- YWN3 [#26]: DFT (PBEsol) theoretical E_gap 1.51 eV
- wurtzite aluminum nitride, (10-10) in-plane biaxial strain of -3.6%: DFT (r2SCAN) average volume per atom 9.9 Å^3/atom; vs expt.: unstrained AlN (P63mc): volume = 10.43 Å³/atom (diffraction)
- NiAlGa [#38]: r2SCAN+rVV10 formation energy per atom -0.37 eV/atom
- TiSi4C5 [I-4]: PET-MAD-S 1.6 (machine-learned potential) average volume per atom 10.8 Å^3/atom